Calculated properties

LDA gives Ru2PdPtO8 (No. 71) a density of states within about 0.4 eV of the Fermi energy of 0.590 states/eV per atom.
vdW-DF2 predicts that Hf2ZrN2 (C2/m) has a density of states within about 0.4 eV of the Fermi energy of 0.404 states/eV per atom.
LDA predicts that BaIn2 (No. 194) (remark: doubtful) has a density of states within about 0.4 eV of the Fermi energy of 0.145 states/eV per atom.
HSE06+D3(BJ) gives V2CP2 (C2/m) a density of states within about 0.4 eV of the Fermi energy of 0.274 states/eV per atom and a highest Γ-point phonon frequency of the simulation cell of 733.5 cm⁻¹.
PBEsol gives MoW2B6 (No. 166) a density of states within about 0.4 eV of the Fermi energy of 0.435 states/eV per atom.
r2SCAN gives La6InAgZn4 (No. 139) a density of states within about 0.4 eV of the Fermi energy of 0.909 states/eV per atom.
AM05 gives SrPdAl3 (No. 42) a density of states within about 0.4 eV of the Fermi energy of 0.463 states/eV per atom.
r2SCAN gives Ta10PdPt (C2/m) a density of states within about 0.4 eV of the Fermi energy of 0.823 states/eV per atom and a highest Γ-point phonon frequency of the simulation cell of 183.5 cm⁻¹.
HISS gives Sc4ZrTiIn6 (No. 139) a density of states within about 0.4 eV of the Fermi energy of 0.356 states/eV per atom, a degree of spin polarisation around EF of 16.28 % and a largest local magnetic moment (spin contribution) of 1.464 Bohr magnetons.
BEEF-vdW predicts that cubic LaH2 has a density of states within about 0.4 eV of the Fermi energy of 0.344 states/eV per atom, an orientationally averaged unscreened plasma frequency of 3.715 eV and a directionally averaged resistivity–mean free path product of 17.34 10⁻¹⁶ Ω m². Experimentally, LaH2 (Fm-3m) has a plasma energy of 3.88 eV (film, ellipsometry).
PBEsol predicts that Sr2InSi (C2) has a density of states within about 0.4 eV of the Fermi energy of 0.458 states/eV per atom.
MS2 predicts that TaPtAl2 (Cmmm) has a density of states within about 0.4 eV of the Fermi energy of 0.447 states/eV per atom.
LDA predicts that Gd2In (No. 194) has a density of states within about 0.4 eV of the Fermi energy of 2.800 states/eV per atom, a degree of spin polarisation around EF of -53.62 % and a largest local magnetic moment (spin contribution) of 7.125 Bohr magnetons.
rVV10 gives Hf3SnSe8 (No. 164) a density of states within about 0.4 eV of the Fermi energy of 0.264 states/eV per atom and an alloy formation enthalpy from the P-3m1 parent compounds SnSe2 and HfSe2 of 37.61 meV/atom.
HSE06 predicts that TaNb2Mo3 (No. 123) has a density of states within about 0.4 eV of the Fermi energy of 0.616 states/eV per atom.
mBEEF gives FeRh2In (No. 166) (under biaxial strain of +2% in the (0001) plane) (remark: not the ground state) a density of states within about 0.4 eV of the Fermi energy of 0.659 states/eV per atom and a largest local magnetic moment (spin contribution) of 3.510 Bohr magnetons.